SevenNet-0 (machine-learned potential) gives rhombohedral CuNiCo3 in R3m, rhombohedral a volume of 11.1 Å³/atom.
Tersoff (force field) gives monoclinic GeSi2 in Cm, monoclinic (uniaxially strained by +0.8% along [010]) a volume of 23.1 Å³/atom.
LDA gives monoclinic SnMoSe4 in P2/m, monoclinic a volume of 22.2 Å³/atom.
GGA-PBEsol predicts that orthorhombic SnAuCuPd in Pmm2, orthorhombic (under biaxial strain of -2.4% in the (100) plane) has a volume of 15.8 Å³/atom.
SevenNet-l3i5 (machine-learned potential) predicts that trigonal Y2TiLaO6 in P3m1, trigonal has a volume of 13.5 Å³/atom.
GGA-PBEsol gives PbCd3S2Se2 in Cm a volume of 28.5 Å³/atom.
LDA+U+SOC gives half-Heusler TiCoSb in F-43m (at 4 GPa) a volume of 15.4 Å³/atom.
GGA-PBE gives ZrW2TiSi4 in Pmm2 (+1% biaxial strain in the (100) plane) a volume of 16.0 Å³/atom.
PET-OMat-S (machine-learned potential) gives matlockite (PbFCl) a volume of 21.1 Å³/atom. In the lab, PbFCl (P4/nmm) shows a volume of 20.31 Å³/atom (diffraction).
PBE+D3+U predicts that β-NaFeO2-type ZnGeN2 has a volume of 11.2 Å³/atom. In the lab, it shows a volume of 11.40 Å³/atom (diffraction).
r²SCAN predicts that rock-salt YN in Fm-3m has a volume of 14.6 Å³/atom. Experiment gives it a volume of 14.50 Å³/atom (diffraction).
GGA-PBE predicts that orthorhombic Ca3PSb in Pmm2, orthorhombic (under biaxial strain of -2.25% in the (010) plane) has a volume of 33.9 Å³/atom.
LDA predicts that trigonal ordered AlSe0.25S0.75 in P3m1, trigonal has a volume of 21.7 Å³/atom.
GGA-PBE gives orthorhombic TiSi2O6 in C222, orthorhombic a volume of 15.9 Å³/atom.
GGA-PBE gives orthorhombic Mo2C (uniaxially strained by -1.5% along [100]) a volume of 12.4 Å³/atom.
r2SCAN+D4 gives monoclinic ordered Mg0.25Cd0.5Zn0.25S in Pm, monoclinic a volume of 22.9 Å³/atom.
GGA-PBEsol gives cubic TaO2 in Pa-3, cubic a volume of 10.6 Å³/atom. Experiment gives TaO2 (I41/a) a volume of 11.31 Å³/atom (diffraction).
SevenNet-l3i5 (machine-learned potential) gives antifluorite Be2Si a volume of 12.3 Å³/atom.
non-SCC DFTB (tight binding) predicts that w-BN (uniaxially strained by -1.5% along [0001]) has a volume of 6.3 Å³/atom. As measured, unstrained BN (F-43m) has a volume of 5.91 Å³/atom (diffraction).
GGA-PBE gives monoclinic HfZrCN in Cm, monoclinic a volume of 12.4 Å³/atom.
LDA predicts that monoclinic MoSe3 in P21/m, monoclinic has a volume of 25.1 Å³/atom.
LDA gives fluorite-type SiO2 in Fm-3m a volume of 7.8 Å³/atom. When SiO2 (P3221) is measured, the volume is 12.56 Å³/atom (diffraction).
GGA-PBEsol gives wurtzite MgO (under biaxial strain of -1.5% in the (11-20) plane) a volume of 11.7 Å³/atom. Experiment gives unstrained MgO (Fm-3m) a volume of 9.33 Å³/atom (298 K, diffraction).
GFN1-xTB (tight binding) predicts that hexagonal WNbS4 in P-6m2, hexagonal has a volume of 16.8 Å³/atom.